DFT results

With HSE06+D3, we obtain for SiHF3 (Cmc21) (at 3 GPa) an a-axis length of 5.441 Å, a length of lattice vector b of 5.623 Å, a c of 7.804 Å, a ρ of 2.395 g/cm³, an average nearest-neighbour interatomic distance of 1.525 Å and a distance from hydrogen to the closest atom in its first coordination shell of 1.445 Å. With r2SCAN meta-GGA, we obtain for MoAu2Cu (P4mm) an E_form of 0.14 eV per atom. With GFN1-xTB (tight binding), we obtain for ordered Ge0.7Si0.3 (R3m) (remark: doubtful: the gap is so narrow that the bands may be inverted) a reciprocal of the direction-averaged inverse hole effective mass of 0.089 m0. Calculations on NiGe (P213) with r2SCAN meta-GGA (remark: doubtful) yield a resistivity ρ at 300 K of 51.3 uOhm cm. As measured, NiGe (Pnma) has a resistivity of 13.5 μΩ cm (film, 73 nm, 295 K). Calculations on ordered Cs3AuI0.5Br1.5 (C2) with r2SCAN meta-GGA yield an E_form of -1.47 eV per atom. With HSE06+BSE, we obtain for HfGe2TiO8 (Cmm2) a binding energy of the lowest Q = 0 exciton of 0.703 eV and a n(589 nm) with excitonic effects of 2.230. Calculations on NbOIBr (P1) with SevenNet-l3i5+D3(BJ) (machine-learned potential) yield a Voigt–Reuss–Hill shear modulus of 14.41 GPa, an E_VRH of 37.31 GPa, a max. Γ phonon freq. (computed cell) of 444.2 1/cm, an excess enthalpy over a mechanical mixture of C2 NbOBr2 and C2 NbOI2 of 7.090 meV atom⁻¹ and a ν_H of 0.294. With PET-MAD-S 1.6 (machine-learned potential), we obtain for La5TiAl2C2 (I4/mmm) a θ_D^el of 302.3 K. With DFT (PBEsol), we obtain for Ta2Mo3 (R-3m) a bulk modulus of 254 GPa. Calculations on Sr2Sn (Fm-3m) with DFT (PBEsol) yield an E_form of -0.61 eV per atom. Calculations on MgMnCo2 (P4/mmm) with DFT (PBEsol) yield a bulk modulus of 149 GPa. Calculations on ordered CsO4I0.5Br0.5 (I-4m2) (under biaxial strain of +1.5% in the (001) plane) with HSE06 hybrid DFT yield a calculated E_g of 4.64 eV. Calculations on BAlN2 (R3m) with DFT (PBEsol) yield a conduction-band effective mass of 0.40 m0. Calculations on Pt3Pd (Cmmm) with HSE06 hybrid DFT yield a density of electronic states g(E) within roughly 0.2 eV on either side of the Fermi level of 1.260 states/eV per atom and an average band velocity magnitude at E_F of 3.999 10⁵ m/s. With LDA (VWN), we obtain for HfPtNiSi2 (I-4m2) a calculated E_g of 0.00 eV. With MACE-MPA-0 (machine-learned potential), we obtain for CaMg5As4 (P-3m1) a bulk modulus of 52 GPa. Calculations on NaAsS2 (Cc) with DFT-LDA (remark: doubtful) yield an ε_s of 10.9. Calculations on Cu2HgSiSe4 (I-42m) (-1.5% biaxial strain in the (001) plane) with r2SCAN meta-GGA yield an atomic volume of 22.3 Å3/atom. With HSE06 hybrid DFT, we obtain for ScPd2Al3 (P6/mmm) (remark: without LO-TO splitting) a highest phonon wavenumber at q = 0 (without LO–TO splitting) of 491 1/cm. With r²SCAN+D3(BJ), we obtain for Freon 13 (Cmc21) (pressure: 4 GPa) an atomic volume of 12.7 Å3/atom. With rMS-RPBEl, we obtain for Zr3HfCN3 (Amm2) (cell parameters taken from Zr3NbCN3) a density of electronic states g(E) within roughly 0.2 eV on either side of the Fermi level of 0.266 states/eV per atom. Calculations on Mo2GaC (P63/mmc) (cell parameters taken from Hf2GaC) with rev-vdW-DF2 yield a density of electronic states g(E) within roughly 0.2 eV on either side of the Fermi level of 0.824 states/eV per atom. With GFN1-xTB (tight binding), we obtain for titanium(IV) selenide (Fd-3m) an atomic volume of 20.9 Å3/atom. Experimentally, TiSe2 (P-3m1) has a volume of 21.80 Å³/atom (diffraction). Calculations on beta-PbO2 (P42/mnm) (+1.5% uniaxial strain along [100]) with DFT (PBEsol) yield an atomic volume of 14.2 Å3/atom. As measured, unstrained PbO2 (P42/mnm) has a volume of 13.87 Å³/atom (diffraction). Calculations on Fe2CrCSn (P4/mmm) (+1.5% uniaxial strain along [001]) with r2SCAN meta-GGA yield a mean strain normal to the load axis of -0.169 %. With r2SCAN meta-GGA, we obtain for CsVOBr3Cl (P1) an average distance between each Br atom and its closest neighbour of 2.445 Å. With HSE06 hybrid DFT, we obtain for MgGa2Se4 (Fd-3m) a calculated minimum direct band gap of 1.583 eV. When MgGa2Se4 (defect chalcopyrite-like, tetragonal, I-4) is measured, the band gap is 2.96 eV (powder, 300 K, UV-Vis-NIR diffuse reflectance). With PET-OMAD-S (machine-learned potential), we obtain for NbInPb (Cmcm) an E_form of 0.22 eV per atom. With HISS, we obtain for LuCoIrGe2 (I-4m2) (cell parameters taken from LaCoIrGe2) a density of electronic states g(E) within roughly 0.2 eV on either side of the Fermi level of 0.209 states/eV per atom. With HSE06 hybrid DFT, we obtain for AgNiP (P-6m2) an atomic volume of 14.7 Å3/atom. With DFT-LDA, we obtain for CdGa2SnAs4 (I-42m) an atomic volume of 24.6 Å3/atom. With HSE06+D3, we obtain for CaClI (C2/m) an atomic volume of 35.9 Å3/atom.